ScZrAsTe (R3m) by DFT-r2SCAN => atomic volume 22 Å³/atom
ZrP2S6 (P42/m) by r2SCAN+rVV10 => magnetic moment 0.0 μB per atom
RuIrZn2 (P4/mmm) by DFT-r2SCAN => modulus of elasticity in shear 50 GPa, Young's modulus 138 GPa
Co2Sc3F15 (Pm) by r2SCAN+U => largest local moment 3.15 μB, energy of the lowest non-ferromagnetic order relative to the ferromagnetic state -96 meV per magnetic atom
tetragonal Sr2ZnMoO6 by DFT-PBE => atomic volume 13 Å³/atom [experiment: volume 12.46 Å³/atom (diffraction)]
HfMo (Pm-3m) by DFT-PBE => atomic volume 18 Å³/atom
Ba3Tm4O9 (R32) by DFT-PBE => density ρ 7.67 g/cm3, energy relative to competing phases 1 meV atom⁻¹
NiPd2F6 (P-31m) by r2SCAN+U => ΔEf -1.7 eV atom⁻¹
U2Si (Pnma) by DFT-r2SCAN => largest local moment 1.48 μB, magnetisation μ0M 0.00 T, magnitude of the spin polarisation of the Fermi-level density of states 0.0 %, energy of the lowest non-ferromagnetic order relative to the ferromagnetic state -44 meV per magnetic atom
Y3FePd2Al3 (P-62m) by DFT-r2SCAN => magnetic moment 0.0 μB per atom
Cs2VF7 (P4/nmm) by r2SCAN+U => ΔEf -2.9 eV atom⁻¹
CsH4IF4 (I-4m2) by DFT-PBE => theoretical energy gap 4.2 eV